Calculated properties

Q: What does DFT-r2SCAN give for a (100)-oriented surface of monoclinic Ag<sub>2</sub>TeO<sub>3</sub> (#14)?
A: The ionization potential is 5.15 eV.

Task: estimate the DFT-r2SCAN result for a (110)-oriented surface of orthorhombic BiMg<sub>2</sub>InN<sub>4</sub> (#31).
Answer: surface energy 1.37 J m⁻²

Q: What does DFT-HSE06 give for NaTbO2 (I41/amd) (temperature: 300)?
A: The lattice thermal conductivity (LTC) along the highest-LTC direction, HSE06-BTE, 300 K is 6.81 W/m-K, the mean lattice contribution to the thermal conductivity at 300 K with all elements monoisotopic (Boltzmann equation, HSE06) is 6.58 W/m-K, the Γ<sub>4ph</sub>/Γ<sub>total</sub> of heat-carrying modes (300 K, BTE, HSE06) is 21.4 %, the phonon mean free path at 50% cumulative lattice thermal conductivity at 300 K (BTE, HSE06) is 101.7 nm, the lattice thermal conductivity κ<sub>a</sub> at 300 K (Boltzmann transport, HSE06 hybrid functional) is 6.81 W/m-K and the κ<sub>lat</sub> along the b axis at 300 K from the phonon Boltzmann equation in HSE06 is 6.81 W/m-K.

Task: estimate the r2SCAN+DMFT at 600 K with no U on the anions, paramagnetic, from the conductivity under 0.5 eV result for orthorhombic Na<sub>2</sub>CuO<sub>2</sub> (#36) (remark: as a metal, which may be false).
Answer: ħω_p (DMFT, σ(ω) integrated from 0 to 0.5 eV) 2.12 eV

Task: estimate the DFT-r2SCAN result for Co2Mn3O8 (Pmn21).
Answer: net magnetization 0.23 μB per atom

Q: What does DFT-r2SCAN give for hexagonal HfTa<sub>2</sub>AlC<sub>2</sub> (#194)?
A: The net magnetization is 0.00 μB per atom.

Task: estimate the r2SCAN, from the optical spectrum result for orthorhombic NbWMo (#42).
Answer: Drude plasma frequency 7.50 eV

Task: estimate the DFT-HSE06 result for orthorhombic Bi<sub>2</sub>SiO<sub>5</sub> (#36).
Answer: atomic volume 14.1 Å3/atom

Q: What does DFT-HSE06 give for tetragonal SrCuTeF (#129)?
A: The net magnetization is 0.00 μB per atom.

Q: What does DFT-r2SCAN give for orthorhombic KGe<sub>2</sub>N<sub>3</sub> (#36) (remark: without LO-TO splitting)?
A: The highest optical phonon frequency at Γ is 987 cm⁻¹.

Task: estimate the r2SCAN+rVV10 result for tetragonal HfGeS (#129).
Answer: middle principal plasma frequency normalised by the highest 1, solar absorptance of a flat surface 53 %, light transmittance τ<sub>v</sub> of a layer of thickness 10 nm under daylight illumination 31 %, plasmonic quality factor −ε<sub>1</sub>/ε<sub>2</sub> at 633 nm 0.00, R(633 nm) 42 % and polarised reflectance contrast ΔR at 633 nm 1 points

Q: What does r2SCAN+rVV10 give for hexagonal Hf<sub>5</sub>Sn<sub>4</sub> (#193)?
A: The E<sub>form</sub> is -0.48 eV/atom.

Q: What does DFT-HSE06 give for ZnBeTe2 (I-42d)?
A: The N<sub>v</sub>*K* for holes (HSE06) is 2.1, the hole mass m<sub>h</sub> along the lowest-mass direction with the HSE06 hybrid functional is 0.43 m_e, the largest principal hole effective mass (HSE06) is 0.43 m_e, the minimum vertical separation between the two highest valence bands near the VBM (HSE06) is 0.00 eV, the assured hole complexity factor calculated with the HSE06 hybrid functional is 2.1 and the assured hole DOS mass m<sub>dh</sub> calculated with the HSE06 hybrid functional is 0.70 m_e.

Q: What does DFT-r2SCAN give for tetragonal MgRu<sub>4</sub>Si<sub>3</sub> (#123)?
A: The rigidity modulus is 125 GPa and the Young's modulus is 320 GPa.

Task: estimate the DFT-r2SCAN result for a (0001)-oriented surface of rhombohedral HoOF.
Answer: surface energy 0.55 J m⁻²

Task: estimate the r2SCAN0 result for monoclinic PbTaF<sub>7</sub> (#11).
Answer: calculated E<sub>g</sub> 7.96 eV

Q: What does DFT-r2SCAN give for the (10-13) surface of Fe5Si (P-3m1)?
A: The surface energy is 2.45 J m⁻².

Task: estimate the r2SCAN, for the best-conducting or the mean polarisation result for tetragonal Mg<sub>2</sub>ZrIn<sub>4</sub> (#139).
Answer: energy of the first plasmon for the polarisation of highest conductivity or averaged over polarisations 12.40 eV

Q: What does r2SCAN+rVV10 give for monoclinic Sn<sub>5</sub>O<sub>6</sub> (#14)?
A: The bulk modulus B<sub>0</sub> is 34 GPa.

Q: What does harmonic phonons (r2SCAN+U, with PBEsol+U's Born charges) give for triclinic CuV<sub>2</sub>O<sub>6</sub> (#2)?
A: The minimum Γ-point optical phonon frequency using r2SCAN with a Hubbard U correction (imaginary modes negative) is 106 cm⁻¹, the ω<sub>max</sub>(Γ) (r2SCAN+U, no LO-TO splitting) is 972 cm⁻¹, the r2SCAN+U frequency of the lowest cell-doubling zone-boundary phonon (imaginary modes listed as negative) is 30 cm⁻¹, the frequency of the most unstable phonon mode from r²SCAN+U (negative, or 0 if all modes are stable) is 0 cm⁻¹, the mean phonon wavenumber at the r²SCAN+U level is 407 cm⁻¹ and the first phononic bandgap edge ratio f<sub>upper</sub>/f<sub>lower</sub> from r2SCAN+U (1 when there is no gap) is 1.04.

Q: What does AMSET without the carriers' screening of phonons (r2SCAN's bands fitted to HSE06's, with spin-orbit coupling) give for orthorhombic LiCaAs (#62)?
A: The POP share of the total hole scattering rate at 900 K (pure crystal) is 98 %, the best-to-worst-axis S²σ ratio at 900 K from AMSET, at the hole concentration that maximises the best-axis S²σ is 1.6, the (S²σ)_max for hole doping along the highest-PF axis (AMSET, T = 900 K) is 8.6 μW/(cm K²), the p-type conductivity at p = 10¹⁹ cm⁻³ and 900 K (AMSET) is 16 S/cm and the hole mobility at p = 10¹⁹ cm⁻³ and 900 K (AMSET) is 10 cm²/(V s).

Task: estimate the r2SCAN+rVV10 result for hexagonal W<sub>3</sub>MoSe<sub>8</sub> (#187).
Answer: mass density 8.57 g/cm3, energy above the lowest-energy combination of other phases 1 meV per atom and cohesive energy (E<sub>coh</sub>) 5.05 eV/atom

Task: estimate the OFR2 result for L10 FePd.
Answer: net magnetization 1.66 μB per atom
As measured, Fe0.5Pd0.5 (alloy, Fm-3m) has a saturation moment per atom of 1.604 μB.

Task: estimate the r2SCAN+rVV10 result for tetragonal Ga<sub>2</sub>GeSe (#122).
Answer: mass density 5.15 g/cm3, energy above the lowest-energy combination of other phases -2 meV per atom and cohesive energy (E<sub>coh</sub>) 3.54 eV/atom